According to PBEsol+SOC, spinel MgV2O4 [Fd-3m] (+3% biaxial strain in the (001) plane, other dimensions held) (remark: not the ground state) has a DOS within ~0.4 eV of EF of 0.653 states/eV per atom, a maximum spin magnetic moment on a single atom of 1.821 μ_B and a magnitude of the largest atomic orbital magnetic moment of 0.047 μ_B. When MgV2O4 (Fd-3m) is measured, the ordered moment is 0.47 μB (for V, the component along c, at a low temperature, by neutron diffraction, on a single crystal).
At the r2SCAN+D3(BJ) level, rhombohedral Sc3GaO6 [R-3] shows a static dielectric constant of 13.7.
According to MS-B86bl, trigonal Pd2Cd3 [P-3m1] has a DOS within ~0.2 eV of EF of 0.384 states/eV per atom.
At the DD-r2SCANH level, trigonal Zn2Al2Se3Te2 [P-3m1] shows a calculated band gap of 1.70 eV.
According to PBEsol, Ta3MoN4 [P-6m2] has a DOS within ~0.2 eV of EF of 0.365 states/eV per atom, a VRH shear modulus G of 223.7 GPa, an E_VRH of 556.9 GPa, a C11 of 660.1 GPa, a C12 of 199.8 GPa and a C13 of 189.2 GPa.
At the r2SCAN level, Mg2SnS3O [Cm] shows an effective mass of electrons of 0.28 mₑ.
At the PBEsol level, cubic YScCuNi [F-43m] shows a ρ(300 K) of 25.7 μΩ·cm.
At the HSE06 level, Ge2S3 [R-3m] shows a calculated band gap of 0.00 eV.